Calculated properties

rutile CrO₂, +1.5% uniaxial deformation along [001], cell otherwise fixed / LDA / DOS within ~0.2 eV of E_F 0.244 states/eV per atom / electron spin polarization in an energy window around E_F 99.75 % / largest local spin magnetic moment μ_spin 1.970 Bohr magnetons
SnBrI, sheet / PBE / mean 2D Young's modulus 14.99 N/m
ordered In₀.₅Ga₀.₅As [P3m1], biaxially strained by +0.75% in the (11-20) plane / PBEsol / cell volume per atom 25.8 Å3/atom
Ru₂Sn₃ [P-4c2] / PBEsol / cell volume per atom 18.8 Å3/atom; vs observed: volume 18.88 Å³/atom (diffraction)
Pt2Si3 [P63/mmc], -1% uniaxial strain along [1-100] / PBE / lattice parameter a 3.916 angstrom / c-axis lattice parameter 12.10 angstrom / D_calc 9.720 g/cm³ / average nearest-neighbor distance 2.474 angstrom / minimum first-shell distance around Pt 2.430 angstrom / distance from platinum to the furthest atom in its first coordination sphere 2.731 angstrom; vs observed: Pt2Si3 (P63/mmc): a = 3.841, c = 11.924 Å (film, X-ray diffraction)
Hf₆CN₅ [C2/m], +1.6% uniaxial deformation along [100], cell otherwise fixed / r2SCAN / DOS within ~0.4 eV of E_F 0.250 states/eV per atom / energy relative to the unstrained structure 4.851 meV atom⁻¹ / uniaxial tensile stress (negative in compression) 8.481 GPa
SnSi₂O₆ [C2], biaxially strained by +1.5% in the (001) plane / PET-OMAD-S (machine-learned potential) / cell volume per atom 14.5 Å3/atom
Pd4GeSi3 [Pm] / SCAN / calculated E_g 0.00 eV
Na₂MnSnTe₄ [Cm] / MACE-MPA-0 (machine-learned potential) / formation enthalpy -0.50 eV atom⁻¹
Cd₃ZnSe₂Te₂ [P3m1], uniaxially strained by -4.5% along [0001] / HSE06@PBE / calculated E_g 0.89 eV
NbW₂MoSe₈ [Pmm2] / r2SCAN+rVV10 (remark: doubtful: it includes the strain energy of another functional's geometry) / formation enthalpy -0.73 eV atom⁻¹
CSi₅ [Imm2] / GFN1-xTB (tight binding) / cell volume per atom 17.8 Å3/atom
In₃AlSb₂As₂ [C2], under biaxial strain of +1.6% in the (100) plane, other dimensions fixed / r2SCAN / average nearest-neighbor distance 2.624 angstrom / minimum first-shell distance around In 2.683 angstrom / distance from indium to the furthest atom in its first coordination sphere 2.861 angstrom
AuCuSnBi [P3m1] / PBE (remark: without LO-TO splitting) / top zone-centre optical mode 179 cm-1
Co5Ag6Au [P3m1] / PBE / magnetic moment 0.74 μB/atom
KZnLaH6 [P3m1], +1.5% shear strain between [0001] and [1-100] / PBEsol / energy relative to the unstrained structure 0.291 meV atom⁻¹ / τ 0.566 GPa
Li₂Ag₄O₃ [P-3m1], at 8 gigapascals / rSCAN / calculated E_g 0.00 eV
zinc-blende CdS [F-43m] / GW (G0W0 from PBE) / calculated E_g 1.94 eV; vs observed: band gap 2.42 eV (sphalerite, 298 K)
Ba₂HfZrTe₆ [P-3m1], at 3 gigapascals / PBE / lattice parameter a 7.617 angstrom / c-axis lattice parameter 6.446 angstrom / D_calc 6.716 g/cm³ / average nearest-neighbor distance 3.045 angstrom / minimum first-shell distance around Ba 3.792 angstrom / distance from barium to the furthest atom in its first coordination sphere 3.824 angstrom
ZnSiN₂ [P3m1] / PBE / hole effective mass (harmonic mean over directions) 0.584 m0 / arithmetic mean of the Voigt and Reuss shear moduli 91.12 GPa / VRH-averaged elastic modulus E 231.1 GPa / single-crystal elastic constant C11 298.8 GPa / single-crystal elastic constant C12 112.8 GPa
NiO, free-standing 2D crystal, in-plane strain: -2%, biaxial / PBE / electron spin polarization in an energy window around E_F -33.75 % / largest local spin magnetic moment μ_spin 0.741 Bohr magnetons / avg. in-plane σ_2D (tension > 0) -4.225 N/m
ordered HgSe₀.₅Te₀.₅ [R3m], uniaxially strained by +1% along [0001] / PBE / energy relative to the unstrained structure 0.462 meV atom⁻¹ / uniaxial tensile stress (negative in compression) 0.512 GPa
MgGeN₂ [P-6m2] / MACE-MPA-0 (machine-learned potential) / arithmetic mean of the Voigt and Reuss shear moduli 65.02 GPa / VRH-averaged elastic modulus E 171.1 GPa / single-crystal elastic constant C11 197.0 GPa / single-crystal elastic constant C12 151.7 GPa / single-crystal elastic constant C13 82.74 GPa / single-crystal elastic constant C33 382.2 GPa
ordered Sn₀.₅Ge₀.₅Se [R-3m], applied [11-20]–[1-100] shear of +1.8% / PET-OMat-S (machine-learned potential) / energy relative to the unstrained structure 0.753 meV atom⁻¹ / τ 0.530 GPa